First-principles data

| Formula | Symmetry | Case | Functional | Remark | Result | observed |
|---|---|---|---|---|---|---|
| Bi2Al4O9 | Pbam | - | r2SCAN | - | ΔHf -2.66 eV per atom | - |
| Ni4Au3In2 | C2/m, no. 12 | - | HSE06 | - | mean density of states in a window of roughly ±0.4 eV centred on EF 0.334 states/eV per atom | - |
| Hf3TiPd2 | P4mm | neutral Pd vacancy (13-fold site), 24-atom cell | SOGGA | - | mean density of states in a window of roughly ±0.4 eV centred on EF 0.814 states/eV per atom | - |
| VSn2S2Se4 | Cm, no. 8 | - | TM | - | net magnetization 0.11 μB/atom | - |
| PbS | P63/mmc, no. 194 | - | revTPSS | doubtful: it includes the strain energy of another functional's geometry | ΔHf -0.51 eV per atom | PbS (rocksalt, Fm-3m): formation enthalpy -98.3 kJ/mol (300 K) |
| ordered Cs1.5K0.5In3 | I-4m2, no. 119 | - | PET-OMat-S (machine-learned potential) | - | frequency of the highest optical mode at Γ in the computed cell 158.2 cm-1 | - |
| MgSc2Ni | P4/mmm, no. 123 | Ag replacing Mg (Ag_Mg), 1 out of 8 | r2SCAN | - | substitution energy E_sub -0.24 eV | - |
| CaPb2Br6 | C2/m, no. 12 | two-dimensional (2D) nanosheet, 2 ML | rVV10 | - | conduction-band effective mass 0.53 mₑ | - |
| beta-HgS | F-43m, no. 216 | Zn replacing Hg (Zn_Hg), x_Zn = 6.25% | r2SCAN0 | doubtful: differences from other cells or methods may come from unequal k-meshes, smearings or other settings | calculated largest spacing between adjacent energy levels near the Fermi level 1.339 eV; calculated gap between the highest occupied and lowest unoccupied levels 1.339 eV | HgS (F-43m): optical gap 0.54 eV (film, absorption edge from transmission and reflection) |
| Pt2CuAgBi4 | P2/m, no. 10 | - | PET-MAD-S 1.6 (machine-learned potential) | - | enthalpy of mixing ΔH_mix from the P-3m1 end members PtAgBi2 and PtCuBi2 15.05 meV per atom | - |
| Ni6In2BiSb | P-6m2, no. 187 | - | PBEsol | - | mean density of states in a window of roughly ±0.4 eV centred on EF 0.607 states/eV per atom | - |
| Ta5NbMo6 | Immm, no. 71 | (001) surface, d_slab = 6.8 Å | HSE06 | - | mean density of states in a window of roughly ±0.2 eV centred on EF 0.849 states/eV per atom | - |
| Cu2InSeS2 | Cc, no. 9 | Sb replacing Se (Sb_Se), 1 out of 6 | r2SCAN | - | substitution energy E_sub 1.21 eV | - |
| Sr4GeS5 | I4, no. 79 | In replacing Sr (In_Sr), 1 out of 16 | r2SCAN | - | total magnetic moment per cell 1 μ_B; maximum atom-resolved spin moment 0.286 μ_B | - |
| MgCd3Zn2O6 | R3, no. 146 | La replacing Mg (La_Mg), 1 out of 4 | r2SCAN | - | a 5.917 Å; unit-cell parameter c 16.98 Å; doped-site bond distance d_avg, averaged over the 4 nearest neighbours 2.305 Å; relative change in volume per atom 2.611 % | - |
| Sr3Fe3Si2NbO14 | P321, no. 150 | Ga replacing Si (Ga_Si), 1 out of 6 | r2SCAN0 | not the ground state; doubtful: the k-mesh, or the interpolation on it, may be too coarse | calculated largest spacing between adjacent energy levels near the Fermi level 3.320 eV | - |
| ZrNiSi | P63mc, no. 186 | (11-20) surface, d_slab = 8.0 Å | SevenNet-l3i5 (machine-learned potential) | doubtful | γ_surf 1.81 J m-2 | - |
| ordered MgSe0.25Te0.75 | R3m, no. 160 | (11-20) surface, d_slab = 8.9 Å | HSEsol | - | calculated Eg^dir 3.276 eV | - |
| Zr5GaSn2 | I4/mcm, no. 140 | (100) surface, d_slab = 11.1 Å | r2SCAN+SOC | - | mean density of states in a window of roughly ±0.2 eV centred on EF 1.015 states/eV per atom | - |
| Tl2TeCl2Br4 | C2/m, no. 12 | Pb replacing Tl (Pb_Tl), 1 out of 8 | r2SCAN | - | substitution energy E_sub 1.09 eV | - |
| NiSiP2 | P3m1 | (11-20) surface, 6.9 Å film | HSE03 | - | mean density of states in a window of roughly ±0.2 eV centred on EF 0.409 states/eV per atom | - |
| YSc3C2S2 | P3m1 | As substituting for S (next to 3 Sc and 3 Y), 25% As | HSE06 | - | calculated gap between the highest occupied and lowest unoccupied levels 0.000 eV | - |
| PuPb2 | I41/amd | neutral C interstitial, 24-atom cell | PBEsol | - | maximum host-atom displacement 0.228 Å | - |
| BaPd2Ga | Pmmn | - | r2SCAN-L | - | mean density of states in a window of roughly ±0.4 eV centred on EF 0.382 states/eV per atom | - |